Calculated properties

When NbSiC2 (P63mc) is calculated with PBE, the V/N is 12.4 Å³/atom.
When Ru$_2$GaP (ruthenium gallium phosphide) (P2$_1$) (-1% [001] uniaxial strain) is calculated with PBEsol, the V/N is 13.4 Å³/atom.
Measurements on unstrained SiC (24-layer polytype, R3m) find a volume of 10.37 Å³/atom (diffraction). When silicon carbide (P6$_3$mc) (under biaxial strain of +0.8% in the (0001) plane) is calculated with PBE, the V/N is 10.6 Å³/atom.
Experimentally, CdF2 (Fm-3m) has a volume of 13.03 Å³/atom (diffraction). We ran LDA on cadmium fluoride (P4$_2$/mnm) and found that its V/N is 14.4 Å³/atom.
When SrCaZrTiO$_6$ (I$\bar{4}$) (+1% [100] uniaxial strain) is calculated with LDA, the V/N is 12.0 Å³/atom.
When the Co-Ag-Al compound Co$_2$Ag$_3$Al (P2/m) is calculated with PBEsol, the V/N is 14.1 Å³/atom.
When MgZnSe2 (P3m1) (+0.75% uniaxial strain along [0001]) is calculated with PBE, the V/N is 25.3 Å³/atom.
When Y2GeMoS8 (I-4m2) (-2% biaxial strain in the (001) plane) is calculated with PET-OMat-S (machine-learned potential), the V/N is 24.6 Å³/atom.
When the Mo-Ag compound MoAg (Cmmm) (under biaxial strain of -1.6% in the (100) plane) is calculated with PET-OMat-S (machine-learned potential), the V/N is 16.4 Å³/atom.
We ran PET-MAD-S 1.6 (machine-learned potential) on Cs2CdPbH6 (Fm-3m, No. 225) and found that its V/N is 17.4 Å³/atom.
We ran EAM (force field) on the Pt-Co-Ni compound Pt$_2$Co$_3$Ni$_3$ (P4mm) and found that its V/N is 11.6 Å³/atom.
When Ru2CoPdSi8 (R3m) (at 6 GPa) is calculated with PBEsol, the V/N is 13.9 Å³/atom.
Experimentally, TaO2 (I41/a) has a volume of 11.31 Å³/atom (diffraction). When rutile-type tantalum dioxide is calculated with PBEsol, the V/N is 11.7 Å³/atom.
We ran SevenNet-l3i5 (machine-learned potential) on CaSnZn2O4 (C2/m) and found that its V/N is 12.8 Å³/atom.
When Na2La2Ti3O10 (I4/mmm) is measured, the volume is 12.36 Å³/atom (diffraction). When Ruddlesden–Popper Na$_2$La$_2$Ti$_3$O$_{10}$ is calculated with r2SCAN, the V/N is 12.4 Å³/atom.
We ran PET-MAD-S 1.6 (machine-learned potential) on Mg$_2$CdZn$_3$Te$_6$ (magnesium cadmium zinc telluride) (P3m1) and found that its V/N is 31.3 Å³/atom.
We ran MACE-MPA-0 (machine-learned potential) on SrAl$_2$SnO$_6$ (strontium aluminum tin oxide) (P4/mmm) and found that its V/N is 10.9 Å³/atom.
We ran PBEsol on Sn$_5$C$_3$ (tin carbide) (R3m) (2 GPa) and found that its V/N is 18.0 Å³/atom.
In the lab, PtBi (P63/mmc) shows a volume of 22.13 Å³/atom (diffraction). When NiAs-type PtBi (P63/mmc) is calculated with LDA, the V/N is 22.5 Å³/atom.
When Bi4Se3 (R-3m) is measured, the volume is 30.08 Å³/atom (diffraction). When Bi4Se3 (R-3m) is calculated with GFN1-xTB (tight binding), the V/N is 27.4 Å³/atom.
When Pt$_4$GeSi$_3$ (Pm) is calculated with MACE-MPA-0 (machine-learned potential), the V/N is 15.6 Å³/atom.
We ran PBEsol on Pb$_2$ZrSnS$_6$ (lead zirconium tin sulfide) (Cm) and found that its V/N is 26.6 Å³/atom.
When InVC2 (P3m1) (-2% uniaxial strain along [0001]) is calculated with PBE, the V/N is 13.9 Å³/atom.
When the Ru-Ni-Al compound RuNiAl$_2$ (P4/mmm) is calculated with PET-OMat-S (machine-learned potential), the V/N is 12.9 Å³/atom.